| Crystal | Symmetry | Functional | Remark | Enthalpy of formation [eV per atom] | observed |
|---|---|---|---|---|---|
| Ge3Si | P3m1 | r2SCAN+SOC | doubtful: it includes the strain energy of another functional's geometry | 0.04 | - |
| famatinite (Cu3SbS4) | - | MACE-MPA-0 (machine-learned potential) | - | -0.23 | formation enthalpy = -248 kJ/mol (powder, 298 K, EMF) |
| cubic CsRbPbCl6 | F-43m, cubic | DFT-LDA | - | -1.58 | - |
| monoclinic As2Sb2S3Te3 | Cm, monoclinic | GGA-PBE | doubtful: it includes the strain energy of another functional's geometry | -0.06 | - |
| trigonal Mo2Ru2CAs3 | P3m1, trigonal | GGA-PBE | - | 0.13 | - |
| trigonal HfSSe | P3m1, trigonal | r²SCAN | doubtful: it includes the strain energy of another functional's geometry | -1.68 | - |
| ZrSnS4 | P2/m | DFT-LDA | - | -1.06 | - |
| orthorhombic HfZrGe2O8 | Pmm2, orthorhombic | PBE+D3(BJ) | - | -2.41 | - |
| orthorhombic ordered Ga0.25Al0.75N | Pmm2, orthorhombic | rSCAN | doubtful: it includes the strain energy of another functional's geometry | -1.29 | - |
| orthorhombic calcium digermanide | Cmmm, orthorhombic | GGA-PBE | - | -0.38 | - |
| monoclinic Al3As2Sb | Cm, monoclinic | PET-OMAD-S (machine-learned potential) | - | -0.30 | - |
| monoclinic B4N3P | C2/m, monoclinic | r2SCAN+SOC | doubtful: it includes the strain energy of another functional's geometry | -0.67 | - |
| monoclinic MnFeAs2O6 | Cm, monoclinic | GGA-PBE | - | -1.22 | - |
| monoclinic SnGe4SiN8 | Pm, monoclinic | PBE+D3(BJ) | doubtful: it includes the strain energy of another functional's geometry | -0.22 | - |
| tetragonal ordered AlP0.5As0.5 | P-4m2, tetragonal | GGA-PBEsol | - | -0.50 | - |
| SnSiO4 | Cmmm | r2SCAN+rVV10 | doubtful: it includes the strain energy of another functional's geometry | -2.35 | - |
| orthorhombic MnFeCo2Ni4 | Pmm2, orthorhombic | GGA-PBE | doubtful: it includes the strain energy of another functional's geometry | -0.02 | - |
| rhombohedral BiAl3O6 | R3, rhombohedral | LAK | doubtful: it includes the strain energy of another functional's geometry | -2.66 | - |
| L12 LaTl3 | Pm-3m, cubic | GGA-PBEsol | - | -0.37 | formation enthalpy = -43.27 kcal/mol (AuCu3 type, 298 K, DTA) |
| Bi2Te3-type In2Te3 | R-3m | r2SCAN+D4 | - | -0.37 | In2Te3 (F-43m): formation enthalpy = -192 kJ/mol |
| rhombohedral Mn3Co3Ga2 | R-3m, rhombohedral | SevenNet-l3i5 (machine-learned potential) | - | -0.08 | - |
| orthorhombic CSi2O6 | C222, orthorhombic | GGA-PBEsol | doubtful: it includes the strain energy of another functional's geometry | -2.09 | - |
| orthorhombic ordered AlP0.25As0.75 | Amm2, orthorhombic | PET-MAD-S 1.6 (machine-learned potential) | - | -0.64 | - |
| cubic perovskite lead hafnium oxide | - | RPBE | doubtful: it includes the strain energy of another functional's geometry | -2.37 | - |
| 1T-SnSSe | - | rSCAN | doubtful: it includes the strain energy of another functional's geometry | -0.44 | - |
| rock salt vanadium(III) nitride | - | r²SCAN | - | -1.18 | formation enthalpy = -217.9 kJ/mol (298 K, Kubaschewski thermochemical tables) |
| In3BN4 | Pm | PET-OMat-S (machine-learned potential) | - | 0.06 | - |
| tetragonal LuBiAl2O6 | P4/mmm, tetragonal | MACE-MPA-0 (machine-learned potential) | - | -2.72 | - |
| orthorhombic TaTi2RuO8 | Pmmm, orthorhombic | GGA-PBEsol | - | -2.54 | - |
| hexagonal Ni6Ge2Si | P-6, hexagonal | PET-OMat-S (machine-learned potential) | - | -0.38 | - |
| B2 TiRu | Pm-3m, cubic | AM05 | - | -0.73 | formation enthalpy = -154 kJ/mol (by calorimetry) |
| hexagonal Zr4Al3C6 | P63/mmc, hexagonal | GGA-PBEsol | - | -0.66 | - |